DFT (PBE) predicts that tetragonal Bi₂ScAlO₆ (space group P4/mmm) has a theoretical band gap of 0.92 eV.
DFT (PBEsol) predicts that alpha-calcium fluoride has a theoretical band gap of 7.20 eV. In the lab, it shows a band gap of 12.0 eV (298 K).
DFT (PBE) predicts that orthorhombic zirconium diphosphide (space group Pnma) (uniaxial strain ∥ [010]: +3%) has a theoretical band gap of 0.00 eV.
r2SCAN meta-GGA predicts that monoclinic ordered Zr₀.₂₅Ti₀.₇₅MoSi₂ (space group C2) (uniaxial strain ∥ [100]: -1.5%) has a theoretical band gap of 0.00 eV.
DFT (PBEsol) predicts that orthorhombic RuIrO₄ (space group Cmmm) has a theoretical band gap of 0.00 eV.
HSE06 hybrid DFT predicts that rhombohedral ordered SnS₁.₇₅Te₀.₂₅ (space group R3m) ((0001) in-plane biaxial strain of +1%) has a theoretical band gap of 0.97 eV.
PBEsol0 predicts that trirutile cobalt tantalate (FM) has a theoretical band gap of 4.41 eV. Experimentally, CoTa2O6 (trirutile, P42/mnm) has a band gap of 3.22 eV (powder, UV-Vis diffuse reflectance).
HSE06@PBE predicts that trigonal ordered W₀.₅Mo₀.₅S₁.₅Te₀.₅ (space group P3m1) has a theoretical band gap of 0.86 eV.
SCAN predicts that tetragonal AlAsS₂Se₂ (space group P4̄) (uniaxially strained by +2% along [110], zero transverse strain) has a theoretical band gap of 1.46 eV.
DFT (PBE) gives tetragonal MgCuBi (space group P4/nmm) a theoretical band gap of 0.00 eV.
r²SCAN+D3(BJ) gives hieratite (potassium silicofluoride) a theoretical band gap of 8.15 eV. When it is measured, the optical gap is 9.6 eV (powder, 7.3 K, exciton peak in synchrotron VUV luminescence excitation spectrum).
PW91 gives monoclinic Ga₂AlAs₃ (space group Cm) (50% unlike-species pairs, Cm ordering) a theoretical band gap of 0.81 eV.